Simulation summary

Crystal & Symmetry & Method & Volume [Å³ per atom] & measured \\
\hline
CdGa$_4$Sb$_4$Se & #160 & rev-vdW-DF2 & 29.4 & - \\
YSCl & #59 & r2SCAN+rVV10 & 26.5 & - \\
Ca4PdO6 & R-3c & DFT-r2SCAN & 12.6 & - \\
ZnGeAsP & #9 & DFT-r2SCAN & 21.2 & - \\
ErSiO & #166 & DFT-HSE06 & 16.7 & - \\
La$_3$RhSe$_2$ & #139 & DFT-r2SCAN & 28.2 & - \\
HfGeTe$_4$ & #36 & r2SCAN+rVV10 & 29.7 & volume 29.03 Å³/atom (290 K, diffraction) \\
Ag2HgGeTeSe3 & P1 & r2SCANh & 27.8 & - \\